Calculated properties

Calculations on Tl2SnPbS3 [Cm] with GGA-PBEsol yield an isotropic shear modulus μ (Hill approximation) of 16.55 GPa, an isotropic Young's modulus in the Voigt–Reuss–Hill (VRH) scheme of 42.02 GPa, an ω<sub>max</sub>(Γ) of the simulation cell of 249.7 cm⁻¹, a ΔE<sub>mix</sub> vs. C2/m Tl<sub>2</sub>Pb<sub>2</sub>S<sub>3</sub> and C2/m Tl<sub>2</sub>Sn<sub>2</sub>S<sub>3</sub> of 0.330 meV atom⁻¹, a ν (Hill average) of 0.270 and a longitudinal sound velocity v<sub>l</sub> (polycrystalline) of 2.651 km/s.
Calculations on Ti6ZnAl [Pm-3] with r²SCAN yield an intrinsic resistivity at 300 K of 54.4 micro-ohm cm.
When unstrained GeO2 (P42/mnm) is measured, the volume is 9.20 Å³/atom (diffraction). With rev-vdW-DF2, we obtain for α-cristobalite germanium dioxide [P4<sub>1</sub>2<sub>1</sub>2, #92] ((100)-plane biaxial strain: -1.5%) a cell volume per atom of 14.3 Å3/atom.
Calculations on trigonal La<sub>3</sub>As<sub>2</sub>S [P-3m1, #164] with r²SCAN yield a phonon-limited basal-plane resistivity at 300 K of 24.73 micro-ohm cm, a phonon-limited resistivity along the c axis at 300 K of 25.64 micro-ohm cm, an electron-phonon mass enhancement parameter λ of 0.239 and a mean free path l<sub>e</sub> of conduction electrons at 300 K of 10.33 nm.
With r²SCAN, we obtain for rhombohedral Sn<sub>2</sub>AsS [R-3m, #166] (uniaxial ε_[11-20] = -3.6%, ε<sub>⊥</sub> = 0) (remark: without LO-TO splitting) a highest phonon wavenumber at q = 0 (without LO–TO splitting) of 173 cm⁻¹.
Calculations on cubic NdMg<sub>3</sub> [Fm-3m, #225] with SOGGA yield a ΔE<sub>f</sub> of -0.07 eV per atom.
With HSE, we obtain for rhombohedral AuRhLa<sub>2</sub> [R3m, #160] (remark: without LO-TO splitting) a highest phonon wavenumber at q = 0 (without LO–TO splitting) of 135 cm⁻¹.
With optPBE-vdW, we obtain for Ba3Cr2S6 [I4/mmm] a DOS near E<sub>F</sub> (about ±0.4 eV) of 0.310 states/eV per atom, a DOS spin polarization near E<sub>F</sub> of 83.11 % and a largest atomic spin magnetic moment of 2.782 Bohr magnetons.
With HSE, we obtain for hexagonal Ca<sub>3</sub>As<sub>2</sub>P [P-62m, #189] (+0.75% [0001] uniaxial strain) (remark: without LO-TO splitting) a highest phonon wavenumber at q = 0 (without LO–TO splitting) of 410 cm⁻¹.
With PET-MAD-S 1.6 (machine-learned potential), we obtain for ZnGeN2 [I-42d] an isotropic shear modulus μ (Hill approximation) of 102.0 GPa, an isotropic Young's modulus in the Voigt–Reuss–Hill (VRH) scheme of 257.3 GPa, an elastic stiffness c11 of 259.7 GPa, an elastic stiffness c12 of 134.8 GPa, an elastic stiffness c13 of 142.7 GPa and an elastic stiffness c33 of 254.7 GPa.
Calculations on rhombohedral SnAs<sub>2</sub>Se<sub>2</sub>Te<sub>2</sub> [R3m, #160] (lattice parameters set to SnSb<sub>2</sub>Se<sub>2</sub>Te<sub>2</sub> values) with rVV10 (remark: without LO-TO splitting) yield a highest phonon wavenumber at q = 0 (without LO–TO splitting) of 165 cm⁻¹.
With LDA, we obtain for tetragonal V<sub>4</sub>TaZr<sub>3</sub>Ge<sub>4</sub> [I4mm, #107] a calculated band gap E<sub>g</sub> of 0.00 eV.